crystal  symmetry  case  method  remark  top zone-centre optical mode [1/cm]  experimental value
ScYN2  P3m1  -  MACE-MPA-0 (machine-learned potential)  without LO-TO splitting  603  -
BiCoZr  F-43m  -  MACE-MPA-0 (machine-learned potential)  without LO-TO splitting  222  -
VSe2  -  sheet  PET-OMat-S (machine-learned potential)  without LO-TO splitting  342  -
Cs2TiBrI5  I4mm  -  PET-OMAD-S (machine-learned potential)  without LO-TO splitting  238  -
ceria (CeO2)  Fm-3m  +0.5% biaxial strain in the (111) plane  PBEsol  without LO-TO splitting  432  unstrained CeO2 (fluorite, Fm-3m): highest zone-centre phonon 465 cm⁻¹
BAs  P6_3/mmc  uniaxially strained by +4.5% along [11-20], zero transverse strain  rev-vdW-DF2  without LO-TO splitting  765  unstrained BAs (zinc blende, F-43m): highest zone-centre phonon 697.7 cm⁻¹ (single crystal, Raman spectroscopy)
ZrN  Fm-3m  under 9 GPa pressure  AM05  without LO-TO splitting  535  -
ordered W0.5Mo0.5N  P-3m1  -  PBEsol  without LO-TO splitting  629  -
SnPbS3  R3m  -  LDA  without LO-TO splitting  309  -
ordered Cd0.5Zn0.5O  R3m  +1% biaxial strain parallel to (0001)  PET-OMat-S (machine-learned potential)  without LO-TO splitting  507  -
NiCo2Fe3  P4/mmm  -  PET-OMat-S (machine-learned potential)  without LO-TO splitting  247  -
SnSi3  P-3m1  -1% biaxial strain in the (10-10) plane  GFN1-xTB (tight binding)  without LO-TO splitting  470  -